We ran GGA-PBE on Li2Pt in P6/mmm (remark: doubtful: it includes the strain energy of another functional's geometry) and found that its formation energy from the elements is -0.52 eV per atom.

We ran r2SCAN meta-GGA on neutral V_F in rutile-type FeF2 (cell size N_atoms = 24) (remark: doubtful: the result may have an error that comes from the set-up or the analysis) and found that its calculated largest Eg near the Fermi energy is 0.592 eV.

We ran r2SCAN meta-GGA on neutral Co_S (4-fold site) in Co9S8 in I4/mmm (cell size N_atoms = 34) and found that its D(E) averaged from about 0.4 eV below to about 0.4 eV above EF is 0.438 states/eV per atom, its spin polarisation in the vicinity of the Fermi level is 8.94 %, its total spin moment ms of the cell is 5.476 Bohr magnetons and its maximum local spin moment is 2.212 Bohr magnetons.

When an isolated sheet of AgBiOCl2 in Cmcm (2-layer slab) is calculated with r2SCAN+D3(BJ) (remark: doubtful: the cells may differ in a second way, such as a distortion that only some of them made, so their differences needn't come from the stated change), the CBM depth below vacuum is 3.75 eV.

We ran DFT-LDA on the (11-20) surface of NiHgAl4 in R-3m (d_slab = 8.3 Å) and found that its D(E) averaged from about 0.2 eV below to about 0.2 eV above EF is 0.427 states/eV per atom.

When In3Al2P2As3 in Cm is calculated with r2SCAN meta-GGA, the formation energy from the elements is -0.49 eV per atom.

When the (100) surface of NaAlSi in P4/nmm (d_slab = 4.1 Å) is calculated with GGA-PBEsol, the calculated energy gap is 0.39 eV. Experiment gives bulk NaAlSi (P4/nmm) a band gap of 0 eV (a metal, no gap).

We ran PBE+D3(BJ) on an isolated sheet of beta-GaS in P63/mmc (2-layer slab) and found that its CBM depth below vacuum is 3.91 eV.

We ran AM05 on the (100) surface of δ′-Ti2N in I41/amd (6.2 Å film) and found that its electron work function is 2.73 eV.

When WC in P63mc is calculated with GGA-PBE, the average volume per atom is 12.7 Å³/atom. When WC (P-6m2) is measured, the volume is 10.38 Å³/atom (300 K, diffraction).

When Hf2ZrS4Se2 in Cm is calculated with PBE+D3(BJ), the hole eff. mass (directional harmonic avg.) is 0.276 m_e, the Voigt–Reuss–Hill shear modulus is 27.14 GPa, the E_VRH is 65.64 GPa, the max. Γ phonon freq. (computed cell) is 316.8 cm^-1 and the enthalpy of mixing ΔH_mix from the C2/m end members Hf3S4Se2 and Zr3S4Se2 is 1.377 meV/atom.

When GaAl5As6 in C2/m is calculated with GGA-PBE, the average volume per atom is 18.8 Å³/atom.

When a neutral P-on-N antisite (site 4 of 4) in B3N2P in Cm (36-atom cell) is calculated with HSE06@PBE, the calculated largest Eg near the Fermi energy is 1.633 eV and the calculated HOMO-LUMO gap is 1.633 eV.

When SnGeSi in C2/m is calculated with PW91 (remark: doubtful: so small a gap may close between the k-points), the calculated energy gap is 0.04 eV.

When B_C in Si7C in P-1 (1 of 4 replaced) is calculated with WC (remark: doubtful: it includes the strain energy of another functional's geometry), the substitution energy is -0.77 eV.

We ran GGA-PBE on the (11-20) surface of GaSe in P63/mmc (7.7 Å film) and found that its mean NN distance is 2.595 Å, its slab thickness between the outermost nuclei is 7.056 Å and its shortest interatomic distance is 2.464 Å.